Compound  Symmetry  System  Functional  Remark  Result  experimental value
CaCo2P2  I4/mmm  on the lattice of LaCo2P2  PBE  -  density of states N(E) averaged over approximately EF ± 0.2 eV 0.655 states/eV per atom; spin polarization near EF 30.34 %; largest atomic spin magnetic moment 0.399 μ_B; intraband plasma frequency ωp (isotropic average) 4.101 eV; intraband plasma energy for polarisation parallel to the basal plane 4.441 eV; free-carrier plasma energy in the c direction 3.318 eV  unstrained CaCo2P2 (collapsed tetragonal, I4/mmm): ordered moment = 0.32 μB (powder, for Co, neutron diffraction)
orthorhombic perovskite potassium niobate  -  -  HSE06@PBE  -  theoretical lowest direct bandgap 4.631 eV  -
Sc2AlN3  No. 71  -  PBEsol  -  theoretical lowest direct bandgap 1.569 eV  -
PtCu  P4/mmm  at 12 GPa  PBE  -  V/N 13.3 Å³/atom  -
TiVWGe6  No. 3  -  RPBE  -  theoretical electronic band gap 0.00 eV  -
rutile TiO2  P42/mnm  +3% biaxial strain in the (110) plane  PET-MAD-S 1.6 (machine-learned potential)  -  V/N 10.9 Å³/atom  unstrained TiO2 (P42/mnm): volume = 10.41 Å³/atom (diffraction)
BiGaSeTe2  -  sheet  LDA  -  electron affinity 4.66 eV  -
MgZn3O4  No. 8  -  PBE  -  heat of formation -1.72 eV/atom  -
FeRhGe  No. 189  [11-20]–[1-100] shear strain: +2.25%  PET-OMat-S (machine-learned potential)  -  strain-induced change in total energy 1.026 meV atom⁻¹; shear stress component 1.025 GPa  -
Hf3Zr2C5  R-3m  +1% uniaxial strain along [0001]  PBEsol  -  average transverse strain -0.218 %  -
BAlAsSb  No. 25  -  PBE+D3(BJ)  -  heat of formation 0.19 eV/atom  -
Ru2Br3I3  Amm2  -  PBE  -  density of states N(E) averaged over approximately EF ± 0.2 eV 0.779 states/eV per atom  -
BeLu2P2S  No. 187  -  r²SCAN  -  heat of formation -1.19 eV/atom  -
Ru2CoPdSi8  No. 10  -  LDA  -  density of states N(E) averaged over approximately EF ± 0.4 eV 0.404 states/eV per atom  -
gamma-TiCu  -  -  PBE  -  heat of formation -0.14 eV/atom  formation enthalpy = -22.25 kJ/mol, or -0.1153 eV/atom (calorimetry)
VW2NbS8  No. 25  -  PBE+D3(BJ)  -  longest S bond length in the first coordination shell 2.438 Å  -
Co3Fe  No. 12  (001) biaxial strain, ε = +1.2%  PBEsol  -  net spin moment 1.82 μB per atom  -
Cd3S2Se  P-3m1  -  r²SCAN  -  Voigt–Reuss–Hill shear modulus 36.76 GPa; Young's modulus (Voigt–Reuss–Hill average) 95.31 GPa; single-crystal elastic constant C11 126.2 GPa; single-crystal elastic constant C12 53.50 GPa; single-crystal elastic constant C13 54.42 GPa  -
CsCl-type nickel monoaluminide  -  (111) biaxial strain, ε = -1.6%  EAM (force field)  -  V/N 11.1 Å³/atom  unstrained NiAl (Pm-3m): volume = 11.96 Å³/atom (diffraction)
SnSi11  No. 8  -  RPBE  doubtful: the gap is so narrow that the bands may be inverted  CBM effective mass 0.29 m₀  -
GeSi2N4  No. 160  16 GPa  TPSS  -  V/N 8.4 Å³/atom  -
Y3V3Tl2C2  No. 115  -  PET-OMat-S (machine-learned potential)  -  Voigt–Reuss–Hill shear modulus 53.69 GPa; Young's modulus (Voigt–Reuss–Hill average) 132.8 GPa; single-crystal elastic constant C11 170.6 GPa; single-crystal elastic constant C12 34.57 GPa; single-crystal elastic constant C13 42.07 GPa; single-crystal elastic constant C33 178.9 GPa  -
tantalum carbide  No. 189  at the lattice parameters of TaN  r²SCAN  -  theoretical electronic band gap 0.00 eV  -
Co4Ni4Si3Ge  No. 6  +2% [010] uniaxial strain, lateral dimensions fixed  PBE  -  avg. NN distance rNN 2.335 Å; shortest bond length from Si to its first coordination sphere 2.265 Å; longest Si bond length in the first coordination shell 2.756 Å  -